## CdHg2Be2Te5 in R3m, rhombohedral
PBEsol results
remark: without LO-TO splitting
maximum zone-center phonon frequency (no LO-TO splitting): 476 1/cm

## CdSnZn2Te4 in I-4, tetragonal, under uniaxial strain of -1.5% in the [001] direction
vdW-DF2 results
V/N: 38.1 A^3/atom

## ZrMn2O6 in P-31m, trigonal
r2SCAN results
remark: not the ground state
maximum local spin moment: 2.609 μB

## BaSnWO6 in P312, trigonal, keeping the SrSnWO6 lattice
PBEsol results
computed smallest direct gap: 2.443 eV

## Pb4Se2STe in Cm, +2% uniaxial strain along [001]
HISS+SOC results
energy relative to the unstrained structure: -0.008 meV atom⁻¹
uniaxial stress (tension positive): -0.003 GPa

## Pb2SiGeC2 in P3m1, trigonal
PBEsol results
V/N: 18.6 A^3/atom

## FeNiZn2 in P4/mmm
HSE06 results
density of states within about 0.2 eV of the Fermi energy: 0.363 states/eV per atom
spin polarization near EF: -33.30 %
maximum local spin moment: 3.206 μB

## B3N2As in I-4m2, -2.4% uniaxial strain along [001]
PBEsol+D3(BJ) results
computed smallest direct gap: 1.012 eV

## AgCu2SbTe4 in I-42m, tetragonal, +0.75% isotropic strain within the (110) plane
r2SCAN results
a-axis length: 6.223 Å
unit-cell parameter c: 12.31 Å
volumetric mass density: 6.040 g/cc
mean distance to the closest neighbouring atom: 2.631 Å
shortest center-to-vertex distance in the Te coordination polyhedron: 2.571 Å
maximum distance from Te to its first-shell neighbors: 2.831 Å

## SnGeS4 in I-4, tetragonal
PET-OMAD-S (machine-learned potential) results
V/N: 25.5 A^3/atom

## Ti3MoCu2 in P4/mmm
WC results
density of states within about 0.2 eV of the Fermi energy: 1.177 states/eV per atom

## ZnAl2SeTe3 in P1, triclinic, under uniaxial strain of -1.5% in the [001] direction
vdW-DF-C09 results
energy relative to the unstrained structure: 1.073 meV atom⁻¹
uniaxial stress (tension positive): -0.835 GPa

## LiN3 in C2/m, monoclinic
r2SCAN results
V/N: 10.7 A^3/atom

## Cd4Zn3Se7 in R3m, rhombohedral, keeping the Cd4Zn3S7 lattice
r2SCAN results
mean distance to the closest neighbouring atom: 2.427 Å
mean distance between the selenium site and the 4 closest atoms: 2.460 Å

## NaLiZnSe2 in P3m1
DD-RSH-CAM results
computed band gap: 2.77 eV

## InGa3AlAs2Sb3 in Cm, monoclinic
r2SCAN results
average distance between Ga and its 4 nearest neighbours: 2.573 Å
average distance between In and its 4 nearest neighbours: 2.781 Å

## In4Al3P4Sb3 in R3m, rhombohedral
r2SCAN results
remark: doubtful
lattice thermal conductivity in the c direction at room temperature: 8.403 W m-1 K-1

## CdN6 in C2, monoclinic
PET-MAD-S 1.6 (machine-learned potential) results
remark: doubtful: the cell is unstable against strain in DFT
arithmetic mean of the Voigt and Reuss shear moduli: 8.14 GPa
polycrystalline Young's modulus (Hill): 21.06 GPa
Poisson's ratio νH in the Hill approximation: 0.293
isotropic aggregate VP: 2.895 km/s
vt (polycrystal): 1.566 km/s
Debye temperature from elastic wave velocities: 215.7 K

## PdSn2 in Fm-3m, cubic
PET-OMAD-S (machine-learned potential) results
V/N: 22.3 A^3/atom
measured: PdSn2 (I41/acd): volume = 21.37 Å³/atom (diffraction)

## MnCoNiCd in F-43m, cubic
PBEsol results
density of states within about 0.2 eV of the Fermi energy: 0.746 states/eV per atom
⟨vF⟩: 2.392 10⁵ m/s
spin polarization near EF: 10.71 %
arithmetic mean of the Voigt and Reuss shear moduli: 57.36 GPa
polycrystalline Young's modulus (Hill): 153.7 GPa
C11: 193.1 GPa

## Mg2SbN in R-3m
LDA results
V/N: 16.3 A^3/atom

## C2HgN2 in I-42d, tetragonal, at 1 GPa
HSEsol results
computed smallest direct gap: 6.162 eV

## NbWAlCu in Pmm2, orthorhombic
PET-OMat-S (machine-learned potential) results
lowest q = 0 optical phonon frequency ν_opt (minus sign if imaginary): -74.54 1/cm

## La3CSb in Pm-3m
PBEsol+SOC results
density of states within about 0.2 eV of the Fermi energy: 0.753 states/eV per atom

## Fr2KYBr6 in Fm-3m, cubic
LDA+SOC results
harmonic average of the effective mass of holes over crystal directions: 1.492 m₀
arithmetic mean of the Voigt and Reuss shear moduli: 7.51 GPa
polycrystalline Young's modulus (Hill): 20.09 GPa
C11: 49.79 GPa
C12: 5.84 GPa

## LaHCl2 in R3m
PBEsol+D3 results
remark: without LO-TO splitting
maximum zone-center phonon frequency (no LO-TO splitting): 1145 1/cm

## CsAgAsCl6 in C2, +1% uniaxial strain along [001]
HSE06 results
computed band gap: 0.00 eV

## Au3SF2 in Immm, orthorhombic
r2SCAN results
V/N: 17.0 A^3/atom

## BaCoAsO6 in P312, trigonal
HSE06 results
formation energy: -1.48 eV/atom

## HfIr2Pt in Cmmm, orthorhombic
r2SCAN results
density of states within about 0.4 eV of the Fermi energy: 0.465 states/eV per atom
maximum zone-centre vibrational frequency of the computational cell: 194.4 1/cm

## Ti2Bi5S12 in C2/m, monoclinic
PBEsol results
lowest q = 0 optical phonon frequency ν_opt (minus sign if imaginary): 33.06 1/cm

## CaInSe2 in P4/mmm
LDA results
formation energy: -1.25 eV/atom